DFT results

PET-OMAD-S (machine-learned potential) gives TaW2Mo2C5 in P3m1 (+4.5% shear strain between [0001] and [1-100]) an energy relative to the unstrained cell of 13.82 meV/atom and a shear stress of 9.508 GPa.
PBEsol predicts that MnCdTe<sub>2</sub> in No. 160 (antiferromagnetic order between adjacent (10-10) planes) has a volume of 31.7 Å³/atom.
RPBE predicts that InGaNSb in No. 25 (remark: doubtful: it includes the strain energy of another functional's geometry) has an energy of formation of 0.23 eV/atom.
MACE-MPA-0 (machine-learned potential) predicts that Li<sub>4</sub>Rh<sub>2</sub>ZnPb in No. 160 has a lowest optical phonon at the zone centre (negative if imaginary) of 57.07 cm⁻¹.
PBE+D3 gives CsPbBr2I in P4/mmm (+1.6% biaxial strain in the (100) plane, other dimensions held) a mean in-plane stress, positive in tension of 0.776 GPa.
PBEsol predicts that LiPdAl<sub>2</sub> in No. 225 has a volume of 13.9 Å³/atom. In the lab, it shows a volume of 13.81 Å³/atom (diffraction).
r2SCAN predicts that ordered Sn<sub>0.5</sub>Si<sub>0.5</sub>O<sub>2</sub> in No. 65 has a computed band gap of 3.14 eV.
AM05 predicts that AgAu<sub>3</sub>S<sub>8</sub> in No. 38 (remark: doubtful: it includes the strain energy of another functional's geometry) has an energy of formation of 0.18 eV/atom.
PET-OMat-S (machine-learned potential) predicts that RhCo in No. 187 (ε<sub>biax</sub> = +2% in the (0001) plane) has a volume of 13.1 Å³/atom.
WC gives CdIn<sub>2</sub>Se<sub>2</sub>Te<sub>2</sub> in No. 5 a hole mass (harmonic mean over directions) of 0.174 m_e.
r2SCAN predicts that YGe<sub>3</sub> in No. 63 (-3% biaxial strain in (001), no Poisson relaxation) has a mean distance to the nearest neighbour of 2.570 Å, a shortest distance from Ge to its first shell of neighbours of 2.436 Å and a longest distance from Ge to its first shell of neighbours of 2.949 Å.
SCAN predicts that HfZr<sub>2</sub>TiN<sub>4</sub> in No. 25 (+2% biaxial strain in (001), no Poisson relaxation) (remark: doubtful: the k-mesh, or the interpolation on it, may be too coarse) has a density of states within about 0.2 eV of the Fermi level of 0.303 states/eV per atom.
PBEsol gives Cu<sub>3</sub>Zn<sub>2</sub>O<sub>5</sub> in No. 166 a density of 7.105 g/cm³, a mean distance to the nearest neighbour of 2.106 Å, a lattice constant a of 2.985 Å, a lattice constant c of 36.46 Å and a mean distance from the Cu site to its 6 nearest neighbours of 2.108 Å.
GW (G₀W₀@PBE) gives Cs2NaScI6 in Fm-3m a computed band gap of 4.59 eV. As measured, it has an optical gap of 3.1 eV (powder, diffuse reflectance).
MACE-MPA-0 (machine-learned potential) predicts that Ge<sub>5</sub>Si in No. 156 has an energy of formation of 0.01 eV/atom.
SevenNet-l3i5 (machine-learned potential) predicts that HfZrTi<sub>2</sub>Si<sub>4</sub> in No. 6 (ε<sub>biax</sub> = +0.75% in the (010) plane) has an energy relative to the unstrained cell of 1.300 meV/atom and a mean in-plane stress, positive in tension of 1.673 GPa.
LDA predicts that ordered Sn<sub>0.25</sub>Si<sub>0.75</sub>C in No. 38 (-1.6% strain applied along the [100] axis) has a mean electron mass of 0.29 m_e.
PBEsol gives beta-Li<sub>2</sub>TiO<sub>3</sub> (remark: doubtful) a hole mass (harmonic mean over directions) of 1.562 m_e.
PBEsol gives LiCu in No. 166 an energy of formation of 0.02 eV/atom.
PBE gives a nanosheet of ordered Sb<sub>2</sub>Se<sub>1.5</sub>Te<sub>1.5</sub> (under an in-plane biaxial strain of +1.5%) an energy relative to the unstrained cell of 3.163 meV/atom and a mean in-plane stress, positive in tension of 1.124 N/m.
PBE predicts that ordered Sc<sub>0.6</sub>Al<sub>0.4</sub>N in No. 166 (-0.5% strain applied along the [0001] axis) has a computed smallest direct gap of 1.301 eV.
LDA predicts that Zr<sub>2</sub>TiMoSe<sub>8</sub> in No. 10 has a density of states within about 0.4 eV of the Fermi level of 0.478 states/eV per atom.
PBEsol gives BiRuO<sub>3</sub> in No. 161 a density of 10.08 g/cm³, a mean distance to the nearest neighbour of 2.098 Å, a lattice constant a of 5.735 Å, a lattice constant c of 12.42 Å and a mean distance from the Ru site to its 6 nearest neighbours of 2.042 Å.
GFN1-xTB (tight binding) predicts that ordered AlP<sub>0.5</sub>As<sub>0.5</sub> in No. 160 (ε<sub>biax</sub> = -1% in the (0001) plane) has a volume of 21.1 Å³/atom.
PBE gives hexagonal LuFeO<sub>3</sub> in No. 185 (-2.4% strain applied along the [0001] axis) a largest spin moment on one atom of 3.426 μB, an energy relative to the unstrained cell of 3.320 meV/atom and a uniaxial stress, positive in tension of -3.956 GPa. Experimentally, LuFeO3 (P63cm) has an ordered moment of 2.84 μB (for Fe, at 6 K, by neutron diffraction, on a bulk sol-gel sample).
HSE06@PBE gives Ca<sub>2</sub>GeO<sub>4</sub> in No. 55 a computed smallest direct gap of 4.664 eV.
PBEsol gives SrFeCO<sub>2</sub> in No. 123 ([001] axis strained by +1.5%, remaining dimensions unchanged) a computed band gap of 0.00 eV.
PET-MAD-S 1.6+D3(BJ) (machine-learned potential) gives BiScSeTe<sub>2</sub> in No. 160 a volume of 29.6 Å³/atom.
PET-OMAD-S (machine-learned potential) predicts that KHF<sub>2</sub> in No. 140 (ε<sub>biax</sub> = -2.4% in the (110) plane) has an energy relative to the unstrained cell of 2.993 meV/atom and a mean in-plane stress, positive in tension of -1.556 GPa.
r2SCAN+D4 predicts that AgCu<sub>2</sub>Al<sub>3</sub> in No. 10 (under +2.25% shear between [100] and [010]) has a density of states within about 0.2 eV of the Fermi level of 0.292 states/eV per atom.
PBE predicts that KLaZr<sub>2</sub>O<sub>6</sub> in No. 51 has a volume of 14.2 Å³/atom.
PET-OMat-S (machine-learned potential) predicts that GaAlNAs in Pmc21 has a volume of 16.4 Å³/atom.